Calculated properties

compound & space group & system & functional & result & expt. \\
\hline
B$_{2}$NP & #115 & +3% strain applied along the [001] axis & optB88-vdW & theoretical band gap 0.83 eV & - \\
K$_{3}$BrO & #221 & - & PBEsol+SOC & theoretical smallest direct gap 0.904 eV & - \\
InTe & Fm-3m & -2% biaxial strain in the (111) plane & vdW-DF-C09 & density of states within about 0.2 eV of the Fermi level 0.457 states/eV per atom; mean Fermi velocity 10.03 10⁵ m/s; mean in-plane stress, positive in tension -1.320 GPa & - \\
NiCuSn$_{2}$ & #164 & lattice fixed to that of AuCuSn$_{2}$ & DFT (r2SCAN) & density of states within about 0.2 eV of the Fermi level 0.497 states/eV per atom; mean Fermi velocity 7.273 10⁵ m/s; Drude plasma energy (mean over directions) 6.272 eV; Drude plasma energy (in the basal plane) 6.830 eV; Drude plasma energy (along c) 4.971 eV; resistivity times mean free path, ρλ (mean over directions) 10.46 10⁻¹⁶ Ω m² & - \\
CaHgZnTe$_{3}$ & #156 & - & DFT-PBEsol & mean electron mass 0.06 m_e & - \\
cubic AlP & - & (001) biaxial strain, ε = -1% & GW (G₀W₀@PBE) & theoretical band gap 2.23 eV & unstrained AlP (F-43m): band gap = 2.5 eV (300 K) \\
antifluorite Li2Se & Fm-3m & - & GW (G₀W₀@LDA) & theoretical smallest direct gap 4.896 eV & - \\
coloradoite (HgTe) & - & pressure: 2 GPa & DFT (r2SCAN) & theoretical band gap 0.00 eV & HgTe (F-43m) at ambient pressure: band gap = 0 eV (a semimetal, at an unstated temperature) \\